Simulation summary

| formula | symmetry | case | theory | calculated energy gap [eV] | measured |
|---|---|---|---|---|---|
| CsSiS$_{3}$ | P$\bar{1}$ | +1.5% uniaxial strain along [100], other dimensions held | DFT-r2SCAN | 2.62 | - |
| InGaN$_{2}$ | R$\bar{3}$m | at 3 GPa | DFT-HSE06 | 1.79 | In0.5Ga0.5N (alloy, wurtzite, P63mc): band gap 1.75 eV (film, 295 K, optical absorption) |
| Rb$_{2}$PbO$_{3}$ | Cmc2$_{1}$ | on the lattice of Cs2PbO3 | DFT (LDA) | 1.24 | - |
| LiScAuGa | F$\bar{4}$3m | - | DFT-PBEsol | 0.47 | - |
| half-Heusler HfPtGe | - | - | DFT-r2SCAN | 1.31 | - |
| Hg$_{5}$Se$_{2}$Te$_{3}$ | R3m | +1.5% uniaxial strain along [1-100] | DFT-HSE06 | 0.00 | - |
| PdCu$_{5}$ | P$\bar{6}$2m | on the lattice of PdZn5 | HSE03 | 0.00 | - |
| MgCdO$_{2}$ | R$\bar{3}$m | - | DFT-HSE06 | 2.90 | - |